First-principles data

When Sr2Pd2Al in Fdd2 (+1% biaxial strain in the (001) plane) is calculated with r²SCAN, the lattice constant a is 10.52 Å, the lattice constant b is 15.86 Å, the lattice constant c is 5.994 Å, the density is 5.515 g/cm³, the mean distance to the nearest neighbour is 2.802 Å and the shortest distance from Pd to its first shell of neighbours is 2.563 Å. Measurements on Sr2Pd2Al (Fdd2) find a = 10.415, b = 15.582, c = 6.044 Å (293 K, diffraction, on the paper's own axes).
We ran PBEsol on InGa2B2Sb5 in R3m and found that its volume is 25.2 Å³/atom.